DFT results

ErSnO (P4/nmm) / r²SCAN / net magnetic moment μ: 0.99 μ_B/atom
tetragonal Mn2FeNi3 (P4/mmm) / HSE06 / net magnetic moment μ: 2.05 μ_B/atom
orthorhombic MoRuCoAl (Pmmm) / HSEsol / net magnetic moment μ: 0.48 μ_B/atom
Co3Ni (P4/mmm) / r²SCAN / net magnetic moment μ: 1.56 μ_B/atom
A-type cerous oxide, under biaxial strain of -4.5% in the (11-20) plane, other dimensions fixed / GGA-PBEsol / net magnetic moment μ: 0.39 μ_B/atom
cubic manganese aluminum (MnAl) (Pm-3m) / SCAN / net magnetic moment μ: 1.62 μ_B/atom
tetragonal vanadyl molybdate (VMoO5) (P4/n) / r²SCAN / net magnetic moment μ: 0.14 μ_B/atom
cubic Fe3Ge (Fm-3m), moments aligned ferromagnetically / PBEsol+SOC / net magnetic moment μ: 1.29 μ_B/atom; vs measured: Fe3Ge (Fm-3m): saturation moment per atom 1.323 μB (saturation magnetisation)